Crystal  Space group  Case  Theory  Remark  Result  observed
Cu2ZnSnSe3S  Cm  -  HSE  -  calculated direct band gap 0.804 eV  Cu2ZnSn(S0.25Se0.75)4 (alloy, kesterite, I-4): optical gap = 1.1 eV (film, solar cell absorber, S/(S+Se) ratio by EDS, external quantum efficiency)
GaAlSb2  R3m  at 1 GPa  vdW-DF3-opt2  -  calculated direct band gap 0.236 eV  -
La2Y2PSbBi2  P2/m  -  optB88-vdW  -  density of states within about 0.2 eV of the Fermi energy 0.151 states/eV per atom  -
YScInGaN4  Pm  -  PET-MAD-S 1.6 (machine-learned potential)  -  arithmetic mean of the Voigt and Reuss shear moduli 44.40 GPa; modulus of elasticity (Hill average) 120.1 GPa; highest Gamma-point phonon wavenumber of the calculated cell 640.8 cm^-1; ΔH_mix relative to Sc2InGaN4 (Amm2) and Y2InGaN4 (Amm2) 12.72 meV atom⁻¹; Poisson's ratio (Voigt–Reuss–Hill average) 0.352; polycrystalline longitudinal elastic wave velocity vl 6.106 km/s  -
Pt3Cd  Cmmm  -  PET-OMat-S (machine-learned potential)  -  E_form -0.19 eV atom⁻¹  -
HfCuGa  P-6m2  -  HSE  -  wavenumber of the lowest-lying optical phonon at the Brillouin zone centre (negative if imaginary) 120.5 cm^-1  -
HfCrSi2C4  P3m1  on the lattice of HfMoSi2C4  r2SCAN+SOC  -  net magnetic moment μ 0.25 μB/atom  -
PbZn4Te5  Imm2  -  PET-OMAD-S (machine-learned potential)  without LO-TO splitting  ω_max(Γ) 189 cm^-1  -
B2 MgLa  Pm-3m  -  DFT-LDA  -  density of states within about 0.2 eV of the Fermi energy 0.983 states/eV per atom; avg. Fermi velocity vF 3.846 10⁵ m/s  -
TaPt2S3Se3  Cm  -  r2SCAN+D3(BJ)+SOC  doubtful: it includes the strain energy of another functional's geometry  E_form -0.61 eV atom⁻¹  -
Ag2InGaTe4  I-4  at 8 GPa  HSE  -  volume 28.4 Å3/atom  -
ZrSi2C3  Imm2  -  GGA-PBEsol  -  E_form -0.05 eV atom⁻¹  -
ZnTe  F-43m  -1% biaxial strain in the (001) plane  GGA-PBEsol  without LO-TO splitting  ω_max(Γ) 185 cm^-1  unstrained ZnTe (zinc blende, F-43m): highest zone-centre phonon = 177 cm⁻¹ (single crystal, 300 K, off-resonance Raman)
In3GaAsSb3  Pm  -  SCAN0  -  calculated direct band gap 0.598 eV  -
AgInRuH6  P312  -  GGA-PBEsol  -  crystallographic density Dx 6.200 g cm⁻³; avg. NN distance rNN 1.787 angstrom; unit cell dimension a 4.665 angstrom; length of lattice vector c 4.687 angstrom; average distance from the Ag site to its 6 nearest neighbors 1.981 angstrom  -
thallium(I) hexafluoroantimonate  R-3  -  r2SCAN+SOC  -  E_form -2.44 eV atom⁻¹  -